Q: What does DFT-LDA give for FePt2Ni (space group P4/mmm) (+1% biaxial strain in the (001) plane, other dimensions held)?
A: The DOS near EF (about ±0.2 eV) is 1.073 states/eV per atom, the mean carrier speed at the Fermi energy is 2.828 10⁵ m/s, the spin polarization P close to the Fermi level is -55.36 %, the highest spin magnetic moment among all atomic sites is 2.975 μB, the energy relative to the unstrained structure is 4.464 meV per atom and the average of the two in-plane principal stresses (tension taken as positive) is 5.621 GPa.

Q: What does PBE0-1/3 give for AlB2P3 (space group No. 156) (at 8 GPa)?
A: The calculated Eg^dir is 3.295 eV.

Task: estimate the mBEEF result for Bi2Si2O7 (space group C2/m) (at 3 GPa).
Answer: V/N 13.6 Å³/atom

Task: estimate the DFT (PBEsol) result for RbVN2 (space group No. 227).
Answer: isotropic shear modulus μ (Hill approximation) 37.05 GPa, aggregate Young's modulus Y (VRH) 100.0 GPa, c11 141.2 GPa, c12 96.18 GPa, c44 51.71 GPa and νH 0.350

Task: estimate the WC result for LiLuS2 (space group No. 164).
Answer: hole effective mass mh* harmonically averaged over directions 0.465 m_e

Q: What does DFT-LDA give for HgLaScCd (space group No. 216)?
A: The DOS near EF (about ±0.2 eV) is 1.463 states/eV per atom and the mean carrier speed at the Fermi energy is 2.095 10⁵ m/s.

Q: What does DFT (PBEsol) give for HfTiMoAu (space group No. 99)?
A: The frequency of the lowest Γ-point optical mode (negative values denote imaginary frequencies) is 97.28 1/cm.

Q: What does HSE06+BSE give for anatase (TiO2) (+1% biaxial strain in the (100) plane)?
A: The binding energy Eb of the lowest-energy direct exciton is 0.337 eV, the energy of the first bright exciton is 3.608 eV and the refractive index at 589 nm including excitonic effects is 2.563.
Measurements on TiO2 (I41/amd) find an exciton binding of 0.18 eV (for the direct exciton, relative to the direct gap, at 20 K, by photoemission and ellipsometry, on an n-doped single crystal). Measurements on unstrained TiO2 (anatase, I41/amd) find a refractive index of 2.6 (at 589 nm, natural mineral).

Task: estimate the r2SCAN meta-GGA result for hexagonal Mn3Ge (space group P63/mmc) (+0.8% biaxial strain in the (0001) plane).
Answer: V/N 14.3 Å³/atom

Q: What does B3LYP give for W3MoS5Se3 (space group No. 156) (+1.6% uniaxial strain along [11-20])?
A: The calculated band gap is 1.35 eV.

Task: estimate the DFT (PBEsol) result for Ta4CuAgAl6 (space group C2/m).
Answer: Debye temperature from elastic constants 387.5 K

Task: estimate the BEEF-vdW result for CaScB4 (space group No. 191).
Answer: heat of formation -0.50 eV/atom

Task: estimate the DFT-LDA result for Pb5Se3Te2 (space group No. 71) (at 2 GPa) (remark: without LO-TO splitting).
Answer: highest Γ-point phonon frequency 147 1/cm

Q: What does MACE-MPA-0 (machine-learned potential) give for wolframite-type NiWO4 (-0.75% biaxial strain in the (010) plane) (remark: not the ground state; without LO-TO splitting)?
A: The highest Γ-point phonon frequency is 844 1/cm.
In experiments on unstrained NiWO4 (wolframite, monoclinic, P2/c), the highest zone-centre phonon is 891 cm⁻¹ (powder, Raman).

Task: estimate the DFT (PBEsol) result for YGa3N4 (space group No. 25).
Answer: V/N 12.8 Å³/atom

Task: estimate the GLLB-SC result for LiCuInAlTe4 (space group I-4) (+2% uniaxial strain along [110]).
Answer: calculated band gap 2.29 eV

Q: What does r2SCAN meta-GGA give for Ba3HfZrTiO9 (space group No. 156)?
A: The electron band mass is 0.73 m_e.

Task: estimate the LAK result for Ba2IrO4 (space group No. 139) (-1% biaxial strain in the (110) plane).
Answer: DOS near EF (about ±0.2 eV) 0.500 states/eV per atom

Task: estimate the WC result for Mg4GeSe3S2 (space group No. 8) (remark: doubtful: it includes the strain energy of another functional's geometry).
Answer: mixing enthalpy with respect to I4 Mg4GeS5 and I4 Mg4GeSe5 9.373 meV per atom

Q: What does MACE-MPA-0 (machine-learned potential) give for Mg2Hf4CN (space group No. 164) (remark: without LO-TO splitting)?
A: The highest Γ-point phonon frequency is 450 1/cm.

Q: What does PBEsol+D3(BJ) give for CuAsS (space group No. 164) (-2.4% biaxial strain in the (10-10) plane)?
A: The DOS near EF (about ±0.2 eV) is 0.244 states/eV per atom, the energy relative to the unstrained structure is 7.837 meV per atom and the average of the two in-plane principal stresses (tension taken as positive) is -2.861 GPa.

Task: estimate the HSE06 hybrid DFT result for Sc2SiTe (space group No. 166).
Answer: V/N 23.0 Å³/atom

Q: What does DFT-LDA give for In2GaBSb4 (space group Pmm2)?
A: The heat of formation is 0.15 eV/atom.

Q: What does r²SCAN+SOC give for L12 Fe3Pt (space group Pm-3m) (-2.4% biaxial strain in the (110) plane)?
A: The calculated band gap is 0.00 eV.